Simulation summary

Formula  Space group  Case  measured  Theory  Remark  Result
tetragonal IrRu8  I4/mmm  on the lattice of IrCu8  -  r2SCAN  -  electronic density of states near the Fermi level (within about 0.2 eV) 0.827 states/eV per atom
monoclinic Ag3Cd2AsO6  C2/m  -  -  r2SCAN  -  polycrystalline shear modulus in the Voigt-Reuss-Hill approximation 28.59 GPa; Young's modulus E in the Hill approximation 79.44 GPa; νH 0.389; longitudinal sound velocity vl (polycrystalline) 4.724 km/s; vt (polycrystal) 2.010 km/s
Ti2Ni2In  P4/mbm  -  -  r2SCAN  -  heat of formation -0.44 eV per atom
SrTaSbO6  P312  -  -  MACE-MPA-0 (machine-learned potential)  -  volume 15.1 Å3/atom
tetragonal Ba2Sr2SiGe  P-4m2  -  -  HSE06  doubtful  directional harmonic mean hole mass ⟨1/mh*⟩⁻¹ 0.617 m_0
ScSbGa2O6  R3  -  -  MACE-MPA-0 (machine-learned potential)  -  lowest q = 0 optical phonon frequency ν_opt (minus sign if imaginary) 58.96 cm-1
orthorhombic Ru2NiSn3  Cmmm  -  -  PBEsol  -  heat of formation -0.15 eV per atom
tetragonal B2CS  I-42d  -  -  PBEsol  -  heat of formation -0.25 eV per atom
monoclinic HfSe3  P21/m  +1.5% uniaxial strain along [010], other dimensions held  unstrained HfSe3 (ZrSe3 type, P21/m): optical gap 1.02 eV (diffuse reflectance spectroscopy)  rev-vdW-DF2  doubtful: the gap is so narrow that the bands may be crossed or inverted  calculated band gap Eg 0.12 eV
orthorhombic Pb3GeHg2Te6  Cmmm  -  -  LDA  -  electronic density of states near the Fermi level (within about 0.4 eV) 0.344 states/eV per atom
triclinic C6H11NSe5  P1  at 2 GPa  -  HSE06+D3  -  volume 11.5 Å3/atom
monoclinic ScAg3As2O8  C2/m  +2.4% biaxial strain in the (100) plane, other dimensions held  -  DD-PBE0  -  calculated band gap Eg 3.17 eV
C6H8B2Te4  P-1  -  -  r2SCAN+D3(BJ)  -  electron effective mass 1.70 m_0
Ba3NiNb2O9  P-3m1  -2.25% uniaxial strain along [11-20]  unstrained Ba3NiNb2O9 (P-3m1): ordered moment 1.81 μB (for Ni, 2 K, neutron powder diffraction)  HSE06  -  maximum local spin moment 1.741 μ_B
Mg2Pb3Se3S2  Imm2  -1.5% uniaxial strain along [100]  -  r2SCAN  -  directional harmonic mean hole mass ⟨1/mh*⟩⁻¹ 0.307 m_0; energy relative to the unstrained structure 1.437 meV atom⁻¹; uniaxial stress (tension positive) -1.206 GPa
tetragonal LuYMg6  P4/mmm  -  -  PBEsol  -  volume 24.3 Å3/atom